First-principles data

A sheet of FeCoTe2 (P-4m2) (1 layer) was studied in rev-vdW-DF2 (remark: doubtful), where its cleavage energy equals 0.45 J/m^2.
Within PET-OMat-S (machine-learned potential), the neutral Si vacancy (site 3 of 7) in Si₇C (Cm) (32-atom cell, C-rich growth conditions) is found to have a defect formation enthalpy ΔHf of 2.68 eV.
A nanosheet of Pb₃GeSe₄ was studied in r2SCAN (remark: doubtful), where its E_vac − E_CBM equals 2.87 eV.
Within LAK, a neutral N interstitial defect in face-centered cubic Pd (relative to the pure elements, supercell of 27 atoms) (remark: doubtful: it includes the strain energy of another functional's geometry) is found to have a defect formation enthalpy ΔHf of 1.86 eV.
As measured, SnFeRu2 (Fm-3m) has an ordered moment of 3.16 μB (for Fe, 15 K, neutron powder diffraction). SnFeRu₂ (Fm-3m) was studied in PBEsol, where its near-Fermi-level density of states (DOS, window half-width ≈ 0.2 eV) equals 0.650 states/eV per atom, its Fermi velocity averaged over the Fermi surface equals 3.407 10⁵ m/s, its spin polarization near EF equals 60.07 % and its maximum site-projected spin moment equals 3.032 Bohr magnetons.
When ZnIn2S4 (R3m) is measured, a = 3.85, c = 37.06 Å (hexagonal cell) and the density is 4.42 g/cm³ ((III)a layered polytype). Within r2SCAN+D3(BJ), rhombohedral ZnIn2S4 (R3m) is found to have an a of 3.874 Å, a cell parameter along the c axis of 36.63 Å, a calculated density of 4.429 g/cc, an average nearest-neighbor distance ⟨dNN⟩ of 2.436 Å and an avg. interlayer spacing of 12.21 Å.
A sheet of ZrSeTe (P3m1) (2 layers) was studied in PBEsol (remark: doubtful), where its electron work function equals 5.06 eV.
Within PBEsol, Bi₄SbAs₃ (R3m) is found to have a calculated density of 8.537 g/cc, an average nearest-neighbor distance ⟨dNN⟩ of 2.852 Å, an a of 8.492 Å, a cell parameter along the c axis of 11.05 Å, an average distance from Sb to its 6 nearest neighbors of 3.082 Å and an average distance from As to its 6 nearest neighbors of 3.079 Å.
Within HSE06@PBE, W₂ZnCdO₈ (P2) is found to have a calculated maximum gap around the Fermi energy of 4.642 eV and a calculated E_gap (HOMO-LUMO) of 4.642 eV.
Within PW91, HgCdSeTe (R3m) is found to have an atomic volume of 33.3 Å³/atom.
The neutral Sb vacancy (next to 3 S and 3 Te) in a sheet of SnSb₂S₂Te₂ (28-atom simulation cell, biaxially strained in-plane by -0.5%) was studied in PBEsol (remark: doubtful: the moment doesn't fit the electron count, so bands are partly filled on this k-mesh), where its net μ_spin per cell equals 0.520 Bohr magnetons and its maximum site-projected spin moment equals 0.028 Bohr magnetons.
A neutral Mg antisite on the Co site in CoMgGeO₄ (Imma) (28 atoms per supercell) was studied in BLYP, where its net μ_spin per cell equals 3 Bohr magnetons and its maximum site-projected spin moment equals 2.529 Bohr magnetons.
When SnO2 (P42/mnm) is measured, the ionisation energy is 8.6 eV. Within r2SCAN, the SnO₂ (0 1 0) surface (Pbca) (thickness t = 14.5 Å) is found to have an ionization potential of 8.49 eV.
Al incorporated on the Mg sublattice in ZrMgN₂ (R-3m) (1/7 substitution) was studied in PBE, where its ΔE_sub equals 0.49 eV.
Cs2Y2Hg2Se5S (Amm2) was studied in MACE-MPA-0 (machine-learned potential), where its bulk modulus B0 equals 24 GPa.
A nanosheet of Ni₂MnCl₆ (C2/m) (thickness 1 layer) was studied in rev-vdW-DF2, where its ionization potential equals 6.28 eV.
Experiment gives unstrained TiBaO3 (R3m) a = 5.657, c = 6.957 Å (diffraction). Within PBEsol, rhombohedral TiBaO₃ (+1% biaxial strain in the (0001) plane) is found to have an a of 5.706 Å and a cell parameter along the c axis of 6.923 Å.
the scheelite-type VLuO₄ (0 0 1) surface (thickness t = 5.5 Å) was studied in PBE, where its E_vac − E_CBM equals 4.42 eV.
A sheet of B4C2TeSe was studied in revPBE (remark: doubtful: it includes the strain energy of another functional's geometry), where its E_mix (reference: B₂CTe and B₂CSe sheets of the same type) equals 8.303 meV/atom.
Within PBE, the SnGeO₄ (0 1 0) surface (Cmmm) (thickness t = 6.6 Å) is found to have an E_vac − E_CBM of 6.62 eV.
Within PBE, the NiPdSi₂ (0 1 0) surface (P2₁/m) (thickness t = 8.5 Å) is found to have an electron work function of 4.64 eV.
Si substituting for Al in B2 RuAl (Pm-3m) (1 in 16) was studied in revTPSS (remark: doubtful: it includes the strain energy of another functional's geometry), where its ΔE_sub equals -0.72 eV.
Within LDA, Ni incorporated on the Al sublattice (next to 10 Al and 3 Co) in Al₅Co₂ (P6₃/mmc) (1/20 substitution) is found to have a near-Fermi-level density of states (DOS, window half-width ≈ 0.4 eV) of 0.447 states/eV per atom.
Within PBE, the Ta₂HfSi₆ (0 0 1) surface (C222) (thickness t = 13.3 Å) is found to have a calculated energy band gap of 0.00 eV.